[SevenNet-l3i5 (machine-learned potential)] chalcopyrite CdGeAs2: volume = 26.4 Å³ per atom
[vdW-DF3-opt2] CsNaMg2Sb2 (P-3m1): volume = 31.8 Å³ per atom
[MACE-MPA-0 (machine-learned potential)] B1 ZnSe: volume = 19.2 Å³ per atom; vs lab value: ZnSe (F-43m): volume 22.55 Å³/atom (diffraction)
[PET-OMAD-S (machine-learned potential)] CaAl2Bi2 (R-3m): volume = 29.8 Å³ per atom
[LDA] Cs3Na3H4F2 (Amm2): volume = 20.9 Å³ per atom
[r2SCAN] RhCuAl2 (P63mc): volume = 14.3 Å³ per atom
[vdW-DF-cx] Sr2AsBr (R-3m), (0001) plane strained biaxially by +3.6%: volume = 33.4 Å³ per atom
[PBEsol] LaBiAl2O6 (Imm2), +1.5% uniaxial strain along [100]: volume = 10.9 Å³ per atom
[LDA] CaPbSe2 (P4/mmm): volume = 26.1 Å³ per atom
[AM05] ScAu2AgGa2 (P-3m1): volume = 17.1 Å³ per atom
[PBEsol] CuAgGa2Br8 (C2), under 3 GPa: volume = 25.6 Å³ per atom
[AM05] BaYZn2Ge2 (P-3m1): volume = 23.0 Å³ per atom